First-principles data

Compound, Space group, Case, Method, Remark, Result, experimental value
rock-salt lutetium monosulfide, #225, -3% isotropic strain within the (110) plane, DFT (PBEsol), -, ρ 9.513 g cm⁻³; mean nearest-neighbor separation 2.574 angstrom; shortest center-to-vertex distance in the S coordination polyhedron 2.574 angstrom; distance from sulfur to the furthest atom in its first coordination sphere 2.652 angstrom; ε_zz (z normal to the (110) plane) 2.754 %, -
ordered PbHf0.5Zr0.5O3, #160, -, DFT (PBEsol), -, volume 14 Å³/atom, -
PtNi3Ge2Si2, Pm, +3% uniaxial strain along [001], DFT (PBE), -, average DOS within approximately ±0.2 eV of the Fermi level 0.338 states/eV per atom, -
ordered CaBr0.5I1.5, #156, -, PBE+D3(BJ), -, volume 38 Å³/atom, -
SnPb3Te4, #221, -, DFT (PBEsol), -, volume 33 Å³/atom, -
BiAlO3, #160, under uniaxial strain of -0.75% in the [11-20] direction, DFT (PBE), -, lattice parameter c 6.793 angstrom; ρ 8.233 g cm⁻³; mean nearest-neighbor separation 1.958 angstrom; shortest center-to-vertex distance in the Bi coordination polyhedron 2.284 angstrom; distance from bismuth to the furthest atom in its first coordination sphere 2.303 angstrom; mean lateral strain ε_lat 0.257 %, "unstrained BiAlO3 (perovskite, R3c): density 8.201 g/cm³ (from unit-cell volume)"
NaFeNb2O6, #123, under an applied pressure of 2.5 GPa, DFT (PBE), -, average DOS within approximately ±0.2 eV of the Fermi level 0.586 states/eV per atom; spin polarization near E_F -73.56 %; maximum atom-resolved spin moment 3.247 Bohr magnetons, -
BaCdPF, #129, -, DFT (r2SCAN), -, unit-cell edge length a 4.347 angstrom; lattice parameter c 9.527 angstrom; ρ 5.529 g cm⁻³; mean nearest-neighbor separation 2.675 angstrom, a = 4.33 Å (powder)
ordered YSc0.5In0.5N2, #166, -, PBE0, -, calculated E_g 2.5 eV, -
AgCuAl2Se4, #82, -, MACE-MPA-0+D3(BJ) (machine-learned potential), -, ΔH_f -0.6 eV/atom, -
TaV2MoSe6, #146, +2.25% isotropic strain within the (0001) plane, revTPSS, doubtful, maximum atom-resolved spin moment 2.058 Bohr magnetons, -
MgAg2, Cmcm, at 8 GPa, DFT (PBEsol), -, unit-cell edge length a 8.581 angstrom; lattice parameter b 4.806 angstrom; lattice parameter c 4.645 angstrom; ρ 8.323 g cm⁻³; mean nearest-neighbor separation 2.752 angstrom; shortest center-to-vertex distance in the Mg coordination polyhedron 2.752 angstrom, -
Ba4Ti3O10, #64, under an applied pressure of 6 GPa, rigid-ion Morse (force field), -, volume 13 Å³/atom, -
LuInO3, #167, -, SCAN, -, directionally averaged hole effective mass (harmonic mean) 0.798 mₑ, -
rock-salt aluminum nitride, -, -, HSE06@PBE, -, "calculated direct gap E_g,dir 6.831 eV", "AlN (F-43m): smallest direct gap 5.93 eV (film, spectroscopic ellipsometry)"
indium suboxide, #224, -, DFT (PBE), -, volume 22 Å³/atom, -